Simulation summary

[TM] BiAg6SbO8 (space group R3, #146): volume = 14.2 A^3/atom
[rev-vdW-DF2] SnTiHfS6 (space group R-3, #148): volume = 21.6 A^3/atom
[DFT (r2SCAN)] Si3Ge2Sn (space group I-4m2, #119): volume = 23.1 A^3/atom
[DFT-PBEsol] Cr9W4 (space group R-3m, #166), -2.4% biaxial strain in the (0001) plane: volume = 12.3 A^3/atom
[PET-OMAD-S (machine-learned potential)] MgSnSTe (space group P4/mmm), at 2 GPa: volume = 24.2 A^3/atom
[DFT (r2SCAN)] Al2Co (space group Fddd, #70): volume = 13.5 A^3/atom
[PET-OMat-S (machine-learned potential)] Ir4Au5 (space group I4/mmm): volume = 16.6 A^3/atom
[DFT-PBEsol] Ta5Sc (space group Cmmm, #65), at 1 GPa: volume = 18.1 A^3/atom
[mBEEF] ZnCa2Ge (space group Fm-3m, #225): volume = 24.6 A^3/atom
[DFT (LDA)] CIN (space group R3m): volume = 23.6 A^3/atom
[DFT-PBEsol] BaTi2O5 (space group C2/m): volume = 12.5 A^3/atom [experiment: volume 12.68 Å³/atom (diffraction)]
[DFT-PBEsol] Sc2Fe2CSn2 (space group C2/m, #12), spins alternating (010) planes: volume = 16.1 A^3/atom
[DFT-PBEsol] Cu4CaSrO4 (space group I-4m2, #119): volume = 13.6 A^3/atom
[DFT-PBEsol] InRuNbSc (space group P4mm, #99): volume = 18.2 A^3/atom
[DFT-PBEsol] Ni3HfSi4 (space group Pm, #6), -1.5% biaxial strain in the (010) plane: volume = 13.3 A^3/atom
[PET-OMat-S (machine-learned potential)] Al3In2P3S3 (space group Pmm2, #25): volume = 23.9 A^3/atom